Calculated properties

W$_2$MoRh in No. 166 / r2SCAN / mean density of states in a window of roughly ±0.2 eV centred on E$_F$: 1.052 states/eV per atom / ⟨v$_F$⟩: 4.065 10⁵ m/s
Mn$_2$Rh$_4$NiPd in No. 65 / PET-OMat-S (machine-learned potential) / lowest zone-center optical phonon frequency (negative if imaginary): 90.04 1/cm
Ta$_2$CrFe in No. 221 / r2SCAN (remark: doubtful: the run may have ended in a false, metastable or unconverged electronic or spin state) / mean density of states in a window of roughly ±0.4 eV centred on E$_F$: 0.680 states/eV per atom / spin polarization around the Fermi energy: 8.13 % / largest local spin magnetic moment μ$_{spin}$: 1.520 Bohr magnetons / total energy with respect to the Fm$\bar{3}$m-ordered phase: -0.641 meV/atom
PbZnSe$_2$ in No. 26 / PBEsol / calculated band gap: 0.8 eV
MgTa$_2$O$_6$ (magnesium tantalate) in No. 65 / PBEsol / calculated band gap: 2.5 eV [experiment: MgTa2O6 (P42/mnm): band gap = 4.28 eV (absorption edge in optical transmission)]
CaYB$_2$S$_6$ in No. 148 / SevenNet-0 (machine-learned potential) (remark: without LO-TO splitting) / highest optical phonon frequency at Γ: 738 1/cm
NaGaCl$_3$Br in No. 8 / PET-OMAD-S (machine-learned potential) / volume per atom: 30 Å³/atom
fcc Ar in Fm-3m / HSE06+D3 / calculated direct band gap: 10.16 eV / modulus of rigidity (Hill average): 1.04 GPa / Young's modulus E in the Hill approximation: 2.66 GPa / c$_{11}$: 2.84 GPa / c$_{12}$: 1.59 GPa / c$_{44}$: 1.46 GPa [experiment: band gap = 14.16 eV (solid), shear modulus = 1 GPa (solid, 76.8 K, Hill average of single-crystal elastic constants), Young's modulus = 2.6 GPa (solid, 76.8 K, Hill average of single-crystal elastic constants), C11 = 2.33 GPa (fcc, single crystal, 82 K, Brillouin scattering), C12 = 2.39 GPa (fcc, 10 K), C44 = 1.17 GPa (single crystal, 82 K, Brillouin scattering)]
USbSe in P4/nmm / r2SCAN / c$_{13}$: 28.24 GPa / c$_{33}$: 128.8 GPa / c$_{44}$: 38.86 GPa / largest local spin magnetic moment μ$_{spin}$: 2.612 Bohr magnetons / ν$_{VRH}$: 0.237 [experiment: ordered moment = 1.5 μB (ZrSiS type, for U)]
C6F6 in P21/c / TPSSh / calculated band gap: 4.4 eV [experiment: C6F6 (fluorographene): optical gap = 3.1 eV (fluorinated graphene paper, approximate, optical transmission)]
K$_3$AuS$_2$ in No. 155 / MACE-MPA-0 (machine-learned potential) (remark: without LO-TO splitting) / highest optical phonon frequency at Γ: 336 1/cm
Ru$_3$Ag$_2$Cu$_2$ in No. 107 / optB88-vdW / volume per atom: 14 Å³/atom